In experiments on HfTe3O8 (Ia-3), the volume is 14.99 Å³/atom (diffraction).
Task: estimate the hybrid DFT (HSE06) result for HfTe3O8 (Ia-3).
Answer: average volume per atom 15.6 Å³ per atom